DFT results

According to r2SCAN meta-GGA, monoclinic TaNbO5 (space group Pm) (+0.8% biaxial strain in the (001) plane) has a lattice parameter a of 3.874 Å, a cell length b of 3.887 Å, a c-axis lattice parameter of 6.776 Å, a theoretical density of 6.003 g cm⁻³, a mean distance to the closest neighbouring atom of 1.935 Å and a shortest Ta nearest-neighbour distance of 1.932 Å.
According to r2SCAN meta-GGA, orthorhombic AgMnTiS4 (space group Imma) (-3% biaxial strain in the (001) plane) has a lattice parameter a of 6.860 Å, a cell length b of 6.971 Å, a c-axis lattice parameter of 11.26 Å, a theoretical density of 4.180 g cm⁻³, a mean distance to the closest neighbouring atom of 2.388 Å and a shortest Mn nearest-neighbour distance of 2.366 Å.
According to r2SCAN meta-GGA, YZnSn (space group P63/mmc) (+1% biaxial strain in the (0001) plane) has a lattice parameter a of 4.598 Å, a theoretical density of 6.663 g cm⁻³ and a mean distance to the closest neighbouring atom of 2.850 Å.
According to DFT (PBEsol), tetragonal dicobalt boride (space group I4/mcm) has a lattice parameter a of 4.902 Å, a c-axis lattice parameter of 4.184 Å, a theoretical density of 8.503 g cm⁻³, a mean distance to the closest neighbouring atom of 2.100 Å, a shortest Co nearest-neighbour distance of 2.105 Å and a longest Co bond length in the first coordination shell of 2.655 Å. As measured, it has a = 5.016, c = 4.22 Å (CuAl2 type, X-ray powder diffraction) and a density of 8100 kg/m³, or 8.1 g/cm³.
According to r2SCAN meta-GGA, monoclinic Sr4MgZnSb4 (space group Cm) has a lattice parameter a of 17.73 Å, a cell length b of 4.720 Å, a c-axis lattice parameter of 7.980 Å, a theoretical density of 4.611 g cm⁻³, a mean distance to the closest neighbouring atom of 3.022 Å and a ∠(a, c) of the conventional cell of 91.05 degrees.
According to r2SCAN meta-GGA, Ti2W5 (space group C2/m) has a lattice parameter a of 10.03 Å, a cell length b of 3.173 Å, a c-axis lattice parameter of 7.105 Å, a theoretical density of 15.05 g cm⁻³, a mean distance to the closest neighbouring atom of 2.712 Å and a ∠(a, c) of the conventional cell of 97.95 degrees.
According to r2SCAN meta-GGA, monoclinic Zr6Si2BC (space group C2/m) has a lattice parameter a of 11.14 Å, a cell length b of 3.545 Å, a c-axis lattice parameter of 8.953 Å, a theoretical density of 5.883 g cm⁻³, a mean distance to the closest neighbouring atom of 2.427 Å and a ∠(a, c) of the conventional cell of 90.17 degrees.
According to r2SCAN meta-GGA, monoclinic Si2GeC3 (space group Cm) (+0.8% biaxial strain in the (100) plane) has a lattice parameter a of 31.16 Å, a cell length b of 3.153 Å, a c-axis lattice parameter of 5.459 Å, a theoretical density of 4.146 g cm⁻³, a mean distance to the closest neighbouring atom of 1.902 Å and a shortest Ge nearest-neighbour distance of 1.945 Å.
At the HSE06 hybrid DFT level, AlSiO3 (space group P-31m) shows a lattice parameter a of 4.708 Å, a c-axis lattice parameter of 5.590 Å, a theoretical density of 3.190 g cm⁻³, a mean distance to the closest neighbouring atom of 1.706 Å, a shortest Si nearest-neighbour distance of 1.659 Å and a longest Si bond length in the first coordination shell of 1.659 Å.
According to r2SCAN meta-GGA, orthorhombic Sn3Pb3C4Ge2 (space group Pmm2) has a lattice parameter a of 3.843 Å, a cell length b of 3.939 Å, a c-axis lattice parameter of 16.85 Å, a theoretical density of 7.621 g cm⁻³, a mean distance to the closest neighbouring atom of 2.356 Å and a shortest Ge nearest-neighbour distance of 2.563 Å.
According to r2SCAN meta-GGA, MgHf3N4 (space group I4/mmm) (+0.75% uniaxial strain along [001]) has a lattice parameter a of 4.458 Å, a c-axis lattice parameter of 9.042 Å, a theoretical density of 11.38 g cm⁻³, a mean distance to the closest neighbouring atom of 2.229 Å, a shortest Mg nearest-neighbour distance of 2.229 Å and a longest Mg bond length in the first coordination shell of 2.238 Å.
According to r2SCAN meta-GGA, orthorhombic Zr2ZnAl (space group Pmmm) has a lattice parameter a of 3.035 Å, a cell length b of 4.016 Å, a c-axis lattice parameter of 6.165 Å, a theoretical density of 6.074 g cm⁻³ and a mean distance to the closest neighbouring atom of 2.947 Å.
According to r2SCAN meta-GGA, rhombohedral Ge5STe4 (space group R-3m) has a lattice parameter a of 4.147 Å, a c-axis lattice parameter of 50.51 Å, a theoretical density of 5.998 g cm⁻³ and a mean distance to the closest neighbouring atom of 2.910 Å.
At the r2SCAN meta-GGA level, orthorhombic SrCuInS3 (space group Cmcm) (-1% uniaxial strain along [001]) shows a lattice parameter a of 3.892 Å, a cell length b of 12.78 Å, a c-axis lattice parameter of 10.01 Å, a theoretical density of 4.829 g cm⁻³, a mean distance to the closest neighbouring atom of 2.497 Å and a shortest Cu nearest-neighbour distance of 2.326 Å.
According to DFT (PBEsol), L12 Fe3Ga (-2.25% uniaxial strain along [111]) has a lattice parameter a of 3.584 Å, a theoretical density of 8.564 g cm⁻³, a mean distance to the closest neighbouring atom of 2.511 Å, a shortest Fe nearest-neighbour distance of 2.511 Å, a longest Fe bond length in the first coordination shell of 2.557 Å and a ⟨ε_⊥⟩ of 0.514 %. Measurements on unstrained Fe3Ga (Pm-3m) find a = 3.679 Å (diffraction).
At the DFT (PBEsol) level, monoclinic FePd2Ni6 (space group C2/m) shows a lattice parameter a of 10.75 Å, a cell length b of 3.564 Å, a c-axis lattice parameter of 5.704 Å, a theoretical density of 9.939 g cm⁻³, a mean distance to the closest neighbouring atom of 2.464 Å and a ∠(a, c) of the conventional cell of 108.4 degrees.
At the r2SCAN meta-GGA level, monoclinic Ag4NiIn3 (space group P2/m) shows a lattice parameter a of 4.699 Å, a cell length b of 3.379 Å, a c-axis lattice parameter of 9.390 Å, a theoretical density of 9.380 g cm⁻³, a mean distance to the closest neighbouring atom of 2.762 Å and a ∠(a, c) of the conventional cell of 97.73 degrees.
According to r2SCAN meta-GGA, Cd5S4Se (space group R3m) has a lattice parameter a of 4.195 Å, a c-axis lattice parameter of 51.42 Å, a theoretical density of 4.891 g cm⁻³, a mean distance to the closest neighbouring atom of 2.556 Å, a shortest S nearest-neighbour distance of 2.543 Å and a longest S bond length in the first coordination shell of 2.558 Å.
According to r²SCAN+rVV10, Ti2MoSe2Te4 (space group P3m1) has a lattice parameter a of 3.586 Å, a c-axis lattice parameter of 20.86 Å, a theoretical density of 6.147 g cm⁻³ and a mean distance to the closest neighbouring atom of 2.693 Å.
According to r2SCAN meta-GGA, cubic Sc2Pt6B (space group Fm-3m) has a lattice parameter a of 8.181 Å, a theoretical density of 15.42 g cm⁻³ and a mean distance to the closest neighbouring atom of 2.280 Å.
According to r2SCAN meta-GGA, Na2LaSbTe3S (space group Pm) has a lattice parameter a of 7.799 Å, a cell length b of 4.384 Å, a c-axis lattice parameter of 7.878 Å, a theoretical density of 4.750 g cm⁻³, a mean distance to the closest neighbouring atom of 2.934 Å and a ∠(a, c) of the conventional cell of 110.5 degrees.
According to HSE06 hybrid DFT, orthorhombic Ca2CdPBi (space group Cmc2_1) (-0.75% uniaxial strain along [100]) has a lattice parameter a of 4.396 Å, a cell length b of 17.59 Å, a c-axis lattice parameter of 7.012 Å, a theoretical density of 5.298 g cm⁻³, a mean distance to the closest neighbouring atom of 2.865 Å and a shortest Cd nearest-neighbour distance of 2.680 Å.
According to r2SCAN meta-GGA, trigonal Ba3Mn2FeO9 (space group P3m1) (-1.5% biaxial strain in the (0001) plane) has a lattice parameter a of 5.480 Å, a c-axis lattice parameter of 6.866 Å, a theoretical density of 6.711 g cm⁻³, a mean distance to the closest neighbouring atom of 2.056 Å, a shortest Fe nearest-neighbour distance of 1.907 Å and a longest Fe bond length in the first coordination shell of 2.061 Å.
At the r2SCAN meta-GGA level, tetragonal CrCo (space group P4/mmm) shows a lattice parameter a of 2.448 Å, a c-axis lattice parameter of 3.506 Å, a theoretical density of 8.769 g cm⁻³, a mean distance to the closest neighbouring atom of 2.448 Å and a min. NN distance for Co of 2.448 Å.